Calculated properties

| formula | space group | system | theory | remark | ionization potential [eV] | experiment |
|---|---|---|---|---|---|---|
| ZnSnO3 | - | (001) film, about 12 Å thick | DFT-PBEsol | - | 7.77 | - |
| Ga3PAs2 | Imm2 | (010) surface, 12.0 Å film | DFT-r2SCAN | - | 5.29 | - |
| BiSbS3 | - | sheet | LAK | - | 6.17 | - |
| BiSbTe3 | R3m | sheet, 1-layer-thick film | DFT (LDA) | doubtful | 5.32 | - |
| Hg2ZnTe3 | Imm2 | (010) surface, 20.6 Å film | DFT-PBE | - | 4.97 | - |
| W3SeS5 | - | sheet | DFT (LDA) | doubtful | 5.95 | - |
| ordered Zr0.5Ti0.5O2 (1 1 0) | C2/m | film thickness 11.0 Å | DFT-PBEsol | - | 7.10 | - |
| In2CTe (11-20) | R3m | film thickness 6.0 Å | PBE+D4 | - | 4.64 | - |
| stishovite (SiO2) | P42/mnm | (110) surface, 6.0 Å film | HSE06@PBE | - | 9.51 | SiO2 (amorphous): ionisation energy = 9.4 eV |
| Ga4TeSeS2 | Cm | sheet, 1-layer-thick film | r²SCAN+D3(BJ) | doubtful | 5.75 | - |
| ordered Sn0.75Ge0.25O | P21 | sheet, 1-layer-thick film | rev-vdW-DF2 | doubtful | 5.26 | - |
| ordered AlP0.5Sb0.5 (11-20) | P3m1 | film thickness 8.2 Å | PBE+D3(BJ) | - | 5.11 | - |
| Sn4Se5S3 | Cm | sheet, 3 layers | PBE+D3(BJ) | doubtful | 5.96 | - |
| wurtzite cadmium sulfide (10-10) | P63mc | film thickness 3.6 Å | HSE06@PBE | - | 6.47 | CdS (P63mc): ionisation energy = 7.26 eV (photoemission) |
| Ga3PAsSb (0 1 0) | Cm | film thickness 8.1 Å | PBE0@PBE | - | 5.63 | - |
| Sc2GaN3 (1 0 0) | Cmc21 | film thickness 16.1 Å | DFT-PBEsol | - | 2.95 | - |
| K4ZnPAs (11-20) | R3m | film thickness 5.6 Å | PW91 | - | 1.60 | - |
| indium phosphide (InP) | - | (1 1 0) face, film thickness 8.4 Å | DFT-PBE | - | 5.24 | ionisation energy = 5.69 eV ((110) face, photoelectric threshold) |
| MgZn5O6 (10-10) | P31m | film thickness 14.8 Å | PBE+D3(BJ) | - | 6.30 | - |
| lithium tantalate (LiTaO3) | Cmcm | (1 0 0) face, film thickness 9.9 Å | DFT-PBEsol | - | 7.67 | - |
| calcium chloride (CaCl2) | Fm-3m | (1 1 1) face, film thickness 7.6 Å | PW91 | - | 7.42 | - |
| magnesium germanium nitride (MgGeN2) | P3m1 | (11-20) face, film thickness 6.4 Å | PBE+D3 | - | 5.04 | - |
| ordered AlP0.5As0.5 (11-20) | R3m | film thickness 7.9 Å | PBE+D3(BJ) | - | 5.68 | - |
| NaLiAl2Se4 (1 0 0) | C2221 | film thickness 9.1 Å | DFT-PBEsol | - | 4.85 | - |